[HSE06+D3] C14H12N2O4 (P-1), +0.8% biaxial strain in the (001) plane: longest distance from O to its first shell of neighbours = 1.226 Å, strain normal to the (001) plane = -1.035 %
[PBEsol] CaTiS3 (Pm-3m) (remark: without LO-TO splitting): top optical phonon = 378 cm-1
[vdW-DF2] NaBaCoH6 (F-43m), +1.12% shear strain between [110] and [001] (remark: doubtful): mean electron mass = 0.98 m_e
[optB88-vdW] 1T-VSe2 (No. 164), at 0.5 GPa: elastic constant C12 = 17.92 GPa, elastic constant C13 = 24.10 GPa, elastic constant C33 = 47.93 GPa, elastic constant C44 = 16.36 GPa, largest spin moment on one atom = 1.142 μB, Poisson's ratio (Hill average) = 0.254
[LDA] CaO2 (No. 141): energy of formation = -1.46 eV/atom; vs observed: CaO2 (I4/mmm): formation enthalpy -157.5 kcal/mol, or -2.277 eV/atom
[r²SCAN] Mn2Ta2CSi2 (No. 139) (remark: doubtful): shear modulus (Hill average) = 123.9 GPa, Young's modulus (Hill average) = 309.9 GPa, elastic constant C11 = 393.5 GPa, elastic constant C12 = 119.6 GPa, elastic constant C13 = 88.71 GPa, elastic constant C33 = 489.4 GPa
[PBEsol] SrTa2O6 (No. 12), +1.5% biaxial strain in the (100) plane: volume = 14.9 Å³/atom; vs observed: unstrained SrTa2O6 (Pnma): volume 13.12 Å³/atom (diffraction)
[HSE06] Mn2CAs2O2 (C2/m): net moment = 0.00 μB/atom
[PET-OMat-S (machine-learned potential)] Y4Sb3Bi (No. 65): shear modulus (Hill average) = 29.83 GPa, Young's modulus (Hill average) = 75.95 GPa, Poisson's ratio (Hill average) = 0.273, longitudinal speed of sound in a polycrystal = 3.876 km/s, transverse speed of sound in a polycrystal = 2.166 km/s, elastic Debye temperature = 230.2 K
[optPBE-vdW] Cd5HgS3TeSe2 (No. 8), -2.4% biaxial strain in the (001) plane, other dimensions held: computed band gap = 0.21 eV
[HISS] Nb2Sn3Se10 (C2/m): computed smallest direct gap = 0.570 eV
[PBEsol] Ta3Pb (No. 121), -3% biaxial strain in the (110) plane: density of states within about 0.4 eV of the Fermi level = 0.706 states/eV per atom, energy relative to the unstrained cell = 27.78 meV/atom, mean in-plane stress, positive in tension = -4.245 GPa
[PBEsol] CaCd2P2 (P-3m1): volume = 21.7 Å³/atom; vs observed: volume 22.28 Å³/atom (diffraction)
[HSE06] RuIn3 (P42/mnm), -2.4% uniaxial strain along [100]: computed smallest direct gap = 1.105 eV, energy relative to the unstrained cell = 5.639 meV/atom, uniaxial stress, positive in tension = -3.168 GPa
[r²SCAN] CuGaSe2 (No. 84): energy of formation = -0.42 eV/atom; vs observed: CuGaSe2 (I-42d): formation enthalpy -316.6 kJ/mol
[HSEsol] Na2HgSnS2Te2 (No. 42), +1.5% uniaxial strain along [001]: computed band gap = 0.58 eV